{"formula": "Pd2SiGeS6", "sg": "Cm", "xc": "optB88-vdW", "highest zone-centre vibration of the computed cell [cm⁻¹]": 529.9, "energy of mixing from PdGeS3 and PdSiS3 in the C2/m structure [meV/atom]": 1.573}
{"formula": "rhombohedral La2O6PbSn", "sg": "#148", "xc": "DFT (LDA)", "mean electron mass [electron masses]": 0.89}
{"formula": "YCoGe", "sg": "P4/nmm", "xc": "HSE12s", "volume [Å³ per atom]": 18.1}
{"formula": "rhombohedral Al3GaO8Zn2", "sg": "#166", "case": "biaxially strained by +2.4% in the (0001) plane", "xc": "PET-MAD-S 1.6 (machine-learned potential)", "mean lattice thermal conductivity at 300 K [W/(m K)]": 17.23, "lattice thermal conductivity across the c axis at 300 K [W/(m K)]": 16.10, "lattice thermal conductivity along the c axis at 300 K [W/(m K)]": 19.50, "mean lattice thermal conductivity at 300 K with a single isotope of each element [W/(m K)]": 17.65}
{"formula": "tetragonal Ga3MgSr", "sg": "#119", "xc": "SevenNet-0 (machine-learned potential)", "energy of formation [eV per atom]": -0.39}
{"formula": "rhombohedral Ba3O9Sc4", "sg": "#148", "xc": "DFT (PBEsol)", "volume [Å³ per atom]": 14.1}
{"formula": "ZnTe", "sg": "R3m", "xc": "DFT (PBEsol)", "volume [Å³ per atom]": 27.9, "lab value": "ZnTe (F-43m): volume 28.22 Å³/atom (diffraction)"}
{"formula": "tetragonal BrLaO", "sg": "#129", "xc": "optB88-vdW", "lowest optical phonon at the zone centre (negative if imaginary) [cm⁻¹]": 95.69}
{"formula": "orthorhombic MgMoO4", "sg": "#63", "xc": "vdW-DF-cx", "remark": "doubtful", "mean electron mass [electron masses]": 3.36}
{"formula": "Mg2Sb2Se3SI2", "sg": "Cm", "xc": "DFT (PBEsol)", "remark": "doubtful", "hole mass (harmonic mean over directions) [m_e]": 0.693}
{"formula": "cubic F6MgZr", "xc": "PET-MAD-S 1.6 (machine-learned potential)", "volume [Å³ per atom]": 15.9}
{"formula": "orthorhombic AlLaO3", "sg": "#74", "xc": "r²SCANh", "calculated smallest direct gap [eV]": 5.188, "lab value": "AlLaO3 (perovskite, R-3c): band gap 5.6 eV"}